First-principles data

We ran MACE-MPA-0 (machine-learned potential) on Ta2GeSi3 (Cm) and found that its lowest optical phonon at the zone centre (negative if imaginary) is 107.7 cm⁻¹.

When AuCd<sub>2</sub>InSe<sub>4</sub> (Cm) is calculated with HISS, the calculated band gap is 0.69 eV.

When Sc2InAlN4 (R-3m) is calculated with r²SCAN, the mean electron effective mass is 0.55 electron masses.

When Ba<sub>2</sub>O<sub>6</sub>PdY (Fm-3m) is calculated with GGA-PBEsol, the density of states within about 0.2 eV of the Fermi level is 0.803 states/eV per atom, the shear modulus (Hill average) is 72.27 GPa, the Young's modulus (Hill average) is 185.5 GPa, the elastic constant C11 is 284.5 GPa, the elastic constant C12 is 71.69 GPa and the elastic constant C44 is 55.54 GPa.

When AgAuCa<sub>2</sub>O<sub>4</sub> (C2/m) is calculated with MACE-MPA-0 (machine-learned potential) (remark: without LO-TO splitting), the highest zone-center phonon frequency is 466 cm⁻¹.

When Al2In2N2PAs (Pmm2) (+1% biaxial strain in the (100) plane) is calculated with MACE-MPA-0 (machine-learned potential) (remark: doubtful: it relaxed to a cell whose proportions differ from the given one's by over 8%), the energy relative to the unstrained cell is 1.373 meV/atom and the mean in-plane stress, positive in tension is 1.243 GPa.

When CuTi (Cmmm) is calculated with HSE (remark: doubtful: it includes the strain energy of another functional's geometry), the formation energy is 0.04 eV per atom. Experiment gives CuTi (P4/nmm) a formation enthalpy of -22.2 kJ/mol (powder, calorimetry).

We ran HSE on indium(III) arsenate (I4<sub>1</sub>/a) (using the BiAsO<sub>4</sub> cell parameters) and found that its calculated smallest direct gap is 2.148 eV.